First-principles data

1. orthorhombic La2Pb5 (Cmmm, No. 65): r²SCAN+rVV10 calculated VBM–CBM gap 0.00 eV
2. monoclinic Cu2HgSnTeS3 (Cm, No. 8): DFT-HSE06 calculated VBM–CBM gap 0.52 eV
3. TlBi7Ge6O24 (R3): r²SCANh calculated VBM–CBM gap 2.88 eV
4. triclinic NiSi15(CN2)8N16 (P1, No. 1): DFT-HSE06 calculated VBM–CBM gap 0.59 eV
5. rhombohedral BiScO3 (R3c, No. 161): DFT-HSE06 calculated VBM–CBM gap 4.46 eV
6. monoclinic CdTi8Sn15O32 (Cm, No. 8): r²SCANh calculated VBM–CBM gap 1.86 eV
7. hexagonal Hf3AuC2 (P63/mmc, No. 194): DFT-HSE06 calculated VBM–CBM gap 0.00 eV
8. Bi2SiO5 (Cmc21): G0W0 with spin-orbit coupling calculated VBM–CBM gap 4.19 eV
9. δ′-NbN (P63/mmc): DFT-PBEsol calculated VBM–CBM gap 0.00 eV; vs lab value: NbN (δ, cubic, Fm-3m): band gap 0 eV (a metal, no gap)
10. perovskite SrGeO3: TASK calculated VBM–CBM gap 1.76 eV; vs lab value: band gap 2.8 eV (cubic perovskite)
11. MgCd2ZnTe4 (I-4): r²SCANh calculated VBM–CBM gap 2.23 eV
12. tetragonal Cs3Pb2Br7 (I4/mmm, No. 139): DFT-HSE06 calculated VBM–CBM gap 2.59 eV